DFT results

| formula | space group | case | theory | remark | result | lab value |
|---|---|---|---|---|---|---|
| SnGe4SSe4 | Cm | neutral O interstitial, 30-atom cell | r2SCAN | doubtful: it relaxed to a cell whose proportions differ from the given one's by over 8% | calculated maximum gap around the Fermi energy 0.407 eV; calculated energy gap between occupied and unoccupied states 0.000 eV | - |
| zinc-blende CdSe | F-43m | Ti substituting for Cd, 1 in 16 | r2SCAN | - | calculated maximum gap around the Fermi energy 1.233 eV; calculated energy gap between occupied and unoccupied states 0.000 eV | undoped CdSe (zincblende, F-43m): band gap 1.7 eV (300 K) |
| Sr2SnO4 | Cmce | V substituting for Sr, 25% V | HSE06 | - | calculated maximum gap around the Fermi energy 2.711 eV; calculated energy gap between occupied and unoccupied states 2.711 eV; net μ_spin per cell 1 μ_B; largest local magnetic moment (spin contribution) 0.775 μ_B | undoped Sr2SnO4 (Cmce): optical gap 4.6 eV (roughly, at an unstated temperature, by optical absorption) |
| Cs2CrHg2Br4 | I4/mmm | - | PBEsol0 | - | calculated maximum gap around the Fermi energy 2.536 eV; calculated energy gap between occupied and unoccupied states 2.536 eV; largest local magnetic moment (spin contribution) 3.636 μ_B | - |